Simulation summary

DFT (r2SCAN) predicts that CoSb2O6 (space group P42/mnm) has a lattice parameter a of 4.662 angstrom and a c-axis lattice parameter of 9.328 angstrom. In the lab, it shows a = 4.64, c = 9.25 Å (trirutile).
optB86b-vdW predicts that beta-NaFeO2-type lithium thioindate has a lattice parameter a of 6.924 angstrom, a cell length b of 8.059 angstrom and a c-axis lattice parameter of 6.527 angstrom. In experiments on it, a = 6.874, b = 8.033, c = 6.462 Å (orthorhombic wurtzite-type (beta-NaFeO2 type), Pna21 setting, X-ray diffraction, on the paper's own axes).
B3LYP gives Al3 Pt2 (space group P-3m1) a lattice parameter a of 4.261 angstrom and a c-axis lattice parameter of 5.218 angstrom. Experimentally, it has a = 4.209 Å (hexagonal).
revTPSS gives Zn2MoO4(SeO3) (space group P21) a lattice parameter a of 5.210 angstrom, a cell length b of 8.506 angstrom, a c-axis lattice parameter of 7.086 angstrom and a crystallographic angle β of 98.31 degrees.
hybrid DFT (HSE06) gives Dy4 Ga1 S9 Sb1 (space group Aea2) a lattice parameter a of 13.464 angstrom, a cell length b of 13.819 angstrom and a c-axis lattice parameter of 14.104 angstrom. In the lab, Dy4 Ga1 S9 Sb1 (Aea2) shows a = 13.476, b = 13.81, c = 14.011 Å (293 K, diffraction, on the paper's own axes).
BLYP predicts that Al2 Os1 (space group I4/mmm) has a lattice parameter a of 3.227 angstrom and a c-axis lattice parameter of 8.362 angstrom. Experimentally, it has a = 3.162, c = 8.302 Å.
DFT-LDA predicts that Sr2Bi2O5 (space group Pnma) has a lattice parameter a of 13.955 angstrom, a cell length b of 6.083 angstrom and a c-axis lattice parameter of 7.520 angstrom. Experiment gives it a = 14.307 Å (powder XRD, on the paper's own axes).
MS2 predicts that InGaO3 II has a lattice parameter a of 3.326 angstrom and a c-axis lattice parameter of 12.061 angstrom. In the lab, it shows a = 3.31, c = 12.039 Å (database record of J. Inorg. Nucl. Chem. 30).
revPBE+D3 predicts that hcp Hf (space group P63/mmc) has a lattice parameter a of 3.166 angstrom and a c-axis lattice parameter of 5.013 angstrom. In the lab, it shows a = 3.195, c = 5.051 Å (α).
r²SCAN+D4 gives rock-salt calcium selenide a lattice parameter a of 5.917 angstrom. Experiment gives it a = 5.91 Å (rocksalt).
HSE06+D3 predicts that Tl3PS4 (thallium tetrathiophosphate) (space group Pnma) has a lattice parameter a of 8.663 angstrom, a cell length b of 10.637 angstrom and a c-axis lattice parameter of 8.930 angstrom. In experiments on Tl3PS4 (Pnma), a = 8.733, b = 10.849, c = 8.959 Å (diffraction, on the paper's own axes).
r²SCAN+D4 gives α-quartz-type gallium arsenate (space group P3_121) a lattice parameter a of 4.947 angstrom and a c-axis lattice parameter of 11.394 angstrom. As measured, it has a = 4.993, c = 11.366 Å (293 K, diffraction).
r²SCANh gives Ca3Fe2Si3O12 (space group Ia-3d) a lattice parameter a of 12.037 angstrom. When Ca3Fe2Si3O12 (Ia-3d) is measured, a = 12.059 Å (andradite).
RPBE gives tetragonal lead titanate (space group P4mm) (remark: it relaxed far from the starting structure) a lattice parameter a of 3.867 angstrom and a c-axis lattice parameter of 5.016 angstrom. Experiment gives PbTiO3 (P4mm) a = 3.904, c = 4.15 Å (tetragonal perovskite, 298 K).
DFT (r2SCAN) predicts that inverse spinel magnesium ferrite (space group Imma) has a lattice parameter a of 5.885 angstrom, a cell length b of 5.918 angstrom and a c-axis lattice parameter of 8.323 angstrom.
rev-vdW-DF2 gives rhombohedral CsGeBr3 (space group R3m) a lattice parameter a of 7.842 angstrom and a c-axis lattice parameter of 9.815 angstrom. When it is measured, a = 7.899, c = 9.998 Å (powder X-ray diffraction).
vdW-DF2 gives D022 niobium trialuminide a lattice parameter a of 3.889 angstrom and a c-axis lattice parameter of 8.753 angstrom. As measured, it has a = 3.845, c = 8.601 Å (D0_22).
RPBE predicts that C15 YFe2 has a lattice parameter a of 7.383 angstrom. In the lab, it shows a = 7.36 Å.
DFT-LDA gives cubic europium(II) fluoride a lattice parameter a of 5.659 angstrom. In experiments on it, a = 5.836 Å (fluorite).
BLYP predicts that BaGa4Se7 (BGSe) (space group Pc) has a lattice parameter a of 7.936 angstrom, a cell length b of 6.866 angstrom, a c-axis lattice parameter of 15.518 angstrom and a crystallographic angle β of 120.73 degrees. Measurements on BaGa4Se7 (Pc) find a = 7.625, b = 6.511, c = 14.702 Å (X-ray diffraction, on the paper's own axes).
LAK predicts that gahnite (zinc aluminate) has a lattice parameter a of 8.125 angstrom. Experimentally, it has a = 8.089 Å (spinel, powder).
DFT (PBE) gives chalcopyrite cadmium tin phosphide a lattice parameter a of 5.979 angstrom and a c-axis lattice parameter of 11.723 angstrom. In experiments on CdSnP2 (I-42d), a = 5.9, c = 11.518 Å (chalcopyrite, 298 K).
hybrid DFT (HSE06) predicts that spinel MnV2O4 has a lattice parameter a of 8.509 angstrom. Measurements on MnV2O4 (Fd-3m) find a = 8.52 Å (cubic spinel, 298 K).
PBE+D3 predicts that BaZnF4 (barium zinc fluoride) (space group Cmc2_1) has a lattice parameter a of 4.222 angstrom, a cell length b of 14.727 angstrom and a c-axis lattice parameter of 5.890 angstrom. In the lab, it shows a = 4.194, b = 14.539, c = 5.84 Å (150 K, diffraction, on the paper's own axes).